First-principles data

Q: What does DFT-PBEsol give for monoclinic In2VF6 (C2/m)?
A: The total magnetic moment per atom is 0.11 μB per atom.

Q: What does HISS give for rhombohedral Ca2Co3Cd (R-3m) (uud spin arrangement)?
A: The total magnetic moment per atom is 0.26 μB per atom.

Task: estimate the PBE0 result for monoclinic BaFeSeO6 (C2) (↑↓↑↓ spin order).
Answer: total magnetic moment per atom 0.00 μB per atom

Q: What does DFT-PBEsol give for SmCoGe (P4/nmm)?
A: The total magnetic moment per atom is 2.03 μB per atom.

Q: What does r2SCAN+rVV10 give for Li3MgV2Pd18 (I4mm)?
A: The total magnetic moment per atom is 0.09 μB per atom.

Task: estimate the DFT-PBEsol result for tetragonal LaMnSb2 (P4/nmm).
Answer: total magnetic moment per atom 0.00 μB per atom

Q: What does LAK give for tetragonal TiTaO4 (I-4m2) ((001) in-plane biaxial strain of -0.8%)?
A: The total magnetic moment per atom is 0.14 μB per atom.

Task: estimate the DFT-PBEsol result for TiRhCoTl (I-4m2).
Answer: total magnetic moment per atom 0.00 μB per atom

Task: estimate the DFT-PBEsol result for trigonal Co2Pt (P-3m1) ((0001) in-plane biaxial strain of +2%).
Answer: total magnetic moment per atom 1.25 μB per atom

Q: What does DFT-r2SCAN give for orthorhombic WMn2B4 (Immm) (+4.5% biaxial strain in (010), no Poisson relaxation)?
A: The total magnetic moment per atom is 0.73 μB per atom.

Q: What does optPBE-vdW give for tetragonal Fe5Co4Ni (P4/m)?
A: The total magnetic moment per atom is 2.08 μB per atom.
As measured, Fe5Co4Ni (alloy, Im-3m) has a saturation moment per atom of 2.126 μB (300 K, VSM saturation at room temperature).

Q: What does DFT-HSE06 give for TaRu2CrN4 (R3m)?
A: The total magnetic moment per atom is 0.38 μB per atom.

Task: estimate the PBEsol+SOC result for cubic NbVF6 (Fm-3m) (remark: not the ground state).
Answer: total magnetic moment per atom 0.25 μB per atom

Task: estimate the DFT-r2SCAN result for rhombohedral CrOsCo4Al2 (R-3m).
Answer: total magnetic moment per atom 1.00 μB per atom

Q: What does HISS give for CrMg3 (I4/mmm)?
A: The total magnetic moment per atom is 1.15 μB per atom.

Task: estimate the r2SCAN+rVV10 result for Ba2CoO2Cl2 (I4/mmm) (on the lattice of Sr2CoO2Cl2).
Answer: total magnetic moment per atom 0.39 μB per atom

Q: What does DFT (LDA) give for tetragonal CoPd4In5 (P4/mmm)?
A: The total magnetic moment per atom is 0.05 μB per atom.

Task: estimate the SCAN result for orthorhombic Fe13Ga3 (Amm2) (P = 10 GPa).
Answer: total magnetic moment per atom 2.04 μB per atom

Task: estimate the HISS result for monoclinic ScMnBr5 (C2/c).
Answer: total magnetic moment per atom 0.71 μB per atom

Task: estimate the DFT-r2SCAN result for monoclinic Cu2MnSiS3Se (Cm) (P = 2.5 GPa).
Answer: total magnetic moment per atom 0.62 μB per atom

Task: estimate the DFT (LDA) result for MnN2Se2 (C2/m) (spins parallel).
Answer: total magnetic moment per atom 0.52 μB per atom

Task: estimate the DFT-PBEsol result for orthorhombic NiPd4In (Cmmm) (P = 3 GPa).
Answer: total magnetic moment per atom 0.11 μB per atom

Task: estimate the DFT-PBE result for orthorhombic V2GaSn2 (Cmce).
Answer: total magnetic moment per atom 0.00 μB per atom

Q: What does TPSS give for cubic Cs2CrBr6 (Fm-3m) (+3% axial strain in the [110] direction)?
A: The total magnetic moment per atom is 0.26 μB per atom.

Task: estimate the r2SCAN+rVV10 result for hexagonal VTe2 (P63mc) (P = 1 GPa) (remark: doubtful).
Answer: total magnetic moment per atom 0.43 μB per atom

Q: What does DFT-HSE06 give for tetragonal Fe3Ru4Si (I4/mmm)?
A: The total magnetic moment per atom is 0.00 μB per atom.

Q: What does DFT-PBEsol give for ZnVAlO4 (Imma) (spins ferromagnetic)?
A: The total magnetic moment per atom is 0.29 μB per atom.

Task: estimate the DFT-PBEsol result for tetragonal SrEuAu4Sn4 (P4mm).
Answer: total magnetic moment per atom 0.69 μB per atom

Q: What does DFT-r2SCAN give for cubic MgNbFe2 (Fm-3m)?
A: The total magnetic moment per atom is 1.11 μB per atom.

Q: What does OFR2 give for tetragonal VPt2Ge (I4/mmm) (keeping the VNi2Ge lattice)?
A: The total magnetic moment per atom is 0.31 μB per atom.

Q: What does DFT-HSE06 give for trigonal VSn2PtSe8 (P3m1) (-0.8% axial strain in the [0001] direction)?
A: The total magnetic moment per atom is 0.09 μB per atom.

Q: What does BLYP give for orthorhombic Ti2Mn2Ir2GaSi (C222) (parallel magnetic moments)?
A: The total magnetic moment per atom is 0.09 μB per atom.